First-principles data

Within HSE06, Co$_{2}$Ba$_{2}$O$_{5}$ [I4$_{1}$/amd, No. 141] is found to have a computed band-gap energy of 3.06 eV.

Within HSE06, CuBaCl$_{4}$ [Cmc2$_{1}$, No. 36] is found to have a computed band-gap energy of 2.37 eV.

Lu3RhO6 [Ia-3] was studied in HSE06, where its computed band-gap energy equals 2.96 eV.

Ruddlesden-Popper Al$_{2}$La$_{2}$SrO$_{7}$ was studied in r2SCAN, where its computed band-gap energy equals 3.31 eV.

Ga2SiO3 [Pnma] was studied in r2SCAN, where its computed band-gap energy equals 0.00 eV.

Within r2SCAN+rVV10, SnTi$_{2}$O$_{6}$ [P2/c, No. 13] is found to have a computed band-gap energy of 3.05 eV.

AgCuZr2N2S2 [Pm] was studied in r2SCAN, where its computed band-gap energy equals 1.39 eV.

Within r2SCAN, Nb$_{2}$Sr$_{2}$O$_{5}$ [P-1, No. 2] is found to have a computed band-gap energy of 0.12 eV.

Sr$_{2}$SiS$_{4}$ [P2$_{1}$, No. 4] was studied in r2SCANh, where its computed band-gap energy equals 4.14 eV. Experimentally, Sr2SiS4 (monoclinic P21/m) has a band gap of 4.35 eV (powder, diffuse reflectance).

Within r2SCAN+rVV10, Sc$_{9}$Au$_{10}$Mg$_{9}$Si$_{8}$S$_{36}$ [P1, No. 1] (spin-paired calculation) is found to have a computed band-gap energy of 0.00 eV.

Within HSE06, SrBa$_{2}$SeO$_{6}$ [Fm-3m, No. 225] is found to have a computed band-gap energy of 4.57 eV.

Within r2SCAN, YLa$_{5}$Ge$_{4}$ [C2/m, No. 12] is found to have a computed band-gap energy of 0.00 eV.

TiGaN [Cmcm, No. 63] was studied in r2SCAN, where its computed band-gap energy equals 0.00 eV.

Within HSE06, K$_{5}$Ga$_{2}$O$_{8}$N [P-62c, No. 190] is found to have a computed band-gap energy of 2.77 eV.

Sc$_{2}$NiNa$_{2}$O$_{5}$ [R3m, No. 160] was studied in HSE06, where its computed band-gap energy equals 3.83 eV.

VSbO$_{4}$Se [P2, No. 3] was studied in r2SCAN+U+rVV10, where its computed band-gap energy equals 1.06 eV.

Within DD-RSH-CAM with spin-orbit coupling, Ti$_{3}$Zn$_{2}$O$_{8}$ [P3, No. 143] is found to have a computed band-gap energy of 6.94 eV.

Within r2SCAN+U, Cu3WO5 [Pmma] is found to have a computed band-gap energy of 0.11 eV.

monoclinic CoCe2Se4 [No. 7] was studied in HSE06, where its computed band-gap energy equals 1.96 eV.

BeGeW$_{2}$Te$_{6}$ [P2$_{1}$, No. 4] was studied in r2SCAN+rVV10, where its computed band-gap energy equals 0.00 eV.

Within r2SCAN+rVV10, MnZrSe3 [I41/amd] is found to have a computed band-gap energy of 0.44 eV.

Within r2SCAN, Nb$_{2}$TiSrN$_{5}$ [P2$_{1}$/c, No. 14] is found to have a computed band-gap energy of 0.00 eV.

Within r2SCAN+rVV10, CuSO$_{4}$·5H$_{2}$O [P-1, No. 2] is found to have a computed band-gap energy of 1.59 eV.

orthorhombic ZnCs2OF2 [No. 63] was studied in GW (G0W0@HSE06), where its computed band-gap energy equals 5.28 eV.

MnGeSi$_{2}$N$_{5}$ [P2$_{1}$/c, No. 14] was studied in r2SCAN, where its computed band-gap energy equals 1.23 eV.

Within r2SCAN+rVV10, HfBiYO$_{5}$ [P2$_{1}$, No. 4] (spin-paired calculation) is found to have a computed band-gap energy of 3.59 eV.

Within r2SCAN+rVV10, triclinic Cu4MnC2S2 [No. 2] is found to have a computed band-gap energy of 0.00 eV.

Ni$_{2}$HgMgO$_{4}$ [P-3m1, No. 164] was studied in r2SCAN+U, where its computed band-gap energy equals 1.19 eV.

WMn$_{2}$O$_{5}$ [P1, No. 1] was studied in r2SCAN+U, where its computed band-gap energy equals 2.24 eV.

Ir$_{6}$Ge [I4/mmm, No. 139] was studied in r2SCAN, where its computed band-gap energy equals 0.00 eV.

Ge$_{3}$MoSe$_{6}$ [P2/c, No. 13] was studied in r2SCAN+rVV10, where its computed band-gap energy equals 0.00 eV.

Within r2SCAN, TiYN$_{2}$ [P4/n, No. 85] is found to have a computed band-gap energy of 0.00 eV.